r²SCAN+rVV10 predicts that Ca2CuO3 (Immm) has a cell volume per atom of 12.3 A^3/atom. Experimentally, it has a volume of 12.56 Å³/atom (diffraction).
r²SCAN+U gives SrLaCoO4 (P2_1, #4) a cell volume per atom of 13.4 A^3/atom.
GGA-PBE gives Ta2Fe (Fddd) a cell volume per atom of 15.8 A^3/atom.
GGA-PBE gives Cs2KLuCl6 (Fm-3m) a cell volume per atom of 35.6 A^3/atom.
r²SCAN predicts that sodium hydrogen sulfide (P3_112, #151) has a cell volume per atom of 19.2 A^3/atom.
r²SCAN gives PtCu2Te (I-4, #82) a cell volume per atom of 17.1 A^3/atom.
r²SCAN gives FeC2N4H2 (Pnnm, #58) a cell volume per atom of 10.7 A^3/atom. In experiments on FeC2N4H2 (Pnnm), the volume is 10.84 Å³/atom (293 K, diffraction).
r²SCAN+U predicts that MnVO4 (P-1) has a cell volume per atom of 10.2 A^3/atom.
r²SCAN predicts that CdPtF4 (I4/mcm, #140) has a cell volume per atom of 13.3 A^3/atom.
r²SCAN gives NaFe(CN2)2 (Pnnm, #58) a cell volume per atom of 11.5 A^3/atom.
r²SCAN predicts that CrPt (P63/mmc) has a cell volume per atom of 14.7 A^3/atom.
GGA-PBE gives chromium antimony trisulfide (Pnma, #62) a cell volume per atom of 20.7 A^3/atom.